Simulation summary

We ran HSE06 on the (101) surface of Sc3CuAl2 (P4/mmm) (15.3 Å film) and found that its density of states within about 0.2 eV of the Fermi energy is 0.412 states/eV per atom.
When Al4Ru5Mn (110) (P4/mmm) (4.2 Å film) is calculated with PET-OMat-S (machine-learned potential), the specific surface energy is 2.3 J/m^2.
When a substitutional chlorine impurity at the carbon site (Cl_C) in orthorhombic Mo2C (1 in 8) is calculated with AM05, the density of states within about 0.4 eV of the Fermi energy is 0.608 states/eV per atom.
When Au5PtNi3Sc9 (Cm) (far pair) is calculated with MACE-MPA-0 (machine-learned potential), the E_int of the pair (< 0 for attraction) is -0.135 eV.
We ran SOGGA on S substituting for Se in Ag5Se (P-62m) (1 in 6) and found that its density of states within about 0.4 eV of the Fermi energy is 0.208 states/eV per atom.
When a substitutional lead impurity at the gallium site (Pb_Ga) (site 1 of 2) in Ga4Cu3InO8 (Pmm2) (1 in 8) is calculated with HSE06, the calculated gap between the highest occupied and lowest unoccupied levels is 0.000 eV.
When a substitutional fluorine impurity at the oxygen site (F_O) in IrLaSbO6 (P312) (1 in 18) is calculated with SevenNet-0 (machine-learned potential), the substitutional energy is -0.7 eV.
We ran r²SCAN+D3(BJ) on an atomically thin sheet of AsSeCl (P63mc) (2 layers) (remark: doubtful) and found that its IP is 7.0 eV.
When SnHf3Se8 (P2/m) is calculated with SCAN+rVV10 (remark: doubtful: the gap is so narrow that the bands may be crossed or inverted), the calculated band gap Eg is 0.0 eV.
We ran r²SCAN+D3(BJ) on a neutral selenium-on-gallium antisite (Se_Ga) (site 3 of 4) in Al4Ga4Se7S (P3m1) (48-atom cell) and found that its net magnetic moment of the simulation cell (spin only) is 0.988 Bohr magnetons and its largest local magnetic moment (spin contribution) is 0.201 Bohr magnetons.
We ran PBEsol on Sn2PbK2Se4 (010) (C2/m) (6.2 Å film) and found that its calculated band gap Eg is 1.0 eV.
We ran r2SCAN on GaFe5Ti4 (110) (P4/mmm) (4.1 Å film) (remark: doubtful) and found that its average nearest-neighbour interatomic distance is 2.482 Å, its extent of the slab's atomic coordinates along the surface normal is 3.132 Å and its shortest interatomic contact is 2.472 Å.
We ran OFR2 on a substitutional tantalum impurity at the zirconium site (Ta_Zr) in K2NiF4-type ZrBa2O4 (1 in 5) and found that its calculated largest energy gap near the Fermi level is 3.004 eV and its calculated gap between the highest occupied and lowest unoccupied levels is 0.000 eV.
When Al5P3AsSb (11-20) (R3m) (8.0 Å film) is calculated with MACE-MPA-0 (machine-learned potential), the specific surface energy is 0.6 J/m^2.
When the neutral beryllium self-interstitial (Be_i) in ZnBeSe2 (P-4m2) (32-atom cell) is calculated with MN12-SX, the calculated largest energy gap near the Fermi level is 1.552 eV and the calculated gap between the highest occupied and lowest unoccupied levels is 1.179 eV.
We ran TASK on AlAuMgCa (110) (C2/m) (8.1 Å film) and found that its density of states within about 0.2 eV of the Fermi energy is 0.563 states/eV per atom.
We ran RS-DDH on hexagonal GaTe (P63/mmc) and found that its calculated largest energy gap near the Fermi level is 0.902 eV and its calculated gap between the highest occupied and lowest unoccupied levels is 0.902 eV. Experimentally, GaTe (P63/mmc) has a smallest direct gap of 1.45 eV (film, optical transmission).
We ran PET-OMAD-S (machine-learned potential) on Cu5PdY6 (Cmmm) and found that its lowest q = 0 optical phonon frequency ν_opt (minus sign if imaginary) is 54.18 cm-1.
When a neutral indium vacancy (V_In) (site 1 of 2) in AlIn5As6 (P31m) (36-atom cell, from the pure elements) is calculated with r2SCAN (remark: doubtful), the energy of formation is 3.9 eV.
When VTi3C2N2 (010) (C2/m) (6.0 Å film) is calculated with LDA (remark: doubtful: it includes the strain energy of another functional's geometry), the specific surface energy is 3.4 J/m^2.
We ran r2SCAN on a neutral aluminum vacancy (V_Al) (4-fold site) in Al3ZnBa (I4mm) (45-atom cell, from the pure elements) and found that its energy of formation is 1.4 eV.
We ran r2SCAN on a substitutional copper impurity at the magnesium site (Cu_Mg) in HfSc3Mg2 (P4/mmm) (1 in 8) and found that its a is 3.248 Å, its c lattice constant is 12.96 Å, its avg. dopant–NN distance (12 neighbors) is 3.104 Å and its change in cell volume per atom is -2.562 %.
When BiY3Te2 (C2/m) is calculated with PET-OMat-S (machine-learned potential), the lowest q = 0 optical phonon frequency ν_opt (minus sign if imaginary) is 31.10 cm-1.
We ran HSEsol on InAg8 (001) (I4/mmm) (8.3 Å film) and found that its work function Φ is 4.3 eV.